Within DFT-PBE, Pt2In3 (P-3m1) (compare: mixture) is found to have an equilibrium volume V_0 (GGA-PBE) of 20.77 Å³/atom and a PBE formation energy of -0.467 eV/atom. BeUO4 (Cmcm, #63) (compare: mixture) was studied in DFT-PBE, where its equilibrium volume V_0 (GGA-PBE) equals 12.80 Å³/atom and its PBE formation energy equals -2.861 eV/atom. Rh3PbB (Pm-3m) (compare: mixture) was studied in DFT-PBE, where its equilibrium volume V_0 (GGA-PBE) equals 14.72 Å³/atom and its PBE formation energy equals -0.188 eV/atom. ScAlO3 perovskite (Pnma, #62) (compare: mixture) was studied in DFT-PBE, where its equilibrium volume V_0 (GGA-PBE) equals 9.54 Å³/atom and its PBE formation energy equals -3.232 eV/atom. Experiment gives it a volume of 9.30 Å³/atom (293 K, diffraction). YZr3N5 (Cm, #8) (compare: mixture) was studied in DFT-PBE, where its equilibrium volume V_0 (GGA-PBE) equals 14.01 Å³/atom and its PBE formation energy equals -1.575 eV/atom. Ca2Pd8As (P4/mmm, #123) (compare: mixture) was studied in DFT-PBE, where its equilibrium volume V_0 (GGA-PBE) equals 17.39 Å³/atom and its PBE formation energy equals -0.524 eV/atom. Within DFT-PBE, β-Li3N (compare: structure) is found to have an equilibrium volume V_0 (GGA-PBE) of 8.64 Å³/atom and a PBE formation energy of -0.360 eV/atom. As measured, Li3N (P6/mmm) has a volume of 11.36 Å³/atom (diffraction) and a formation enthalpy of -0.428 eV/atom (298 K).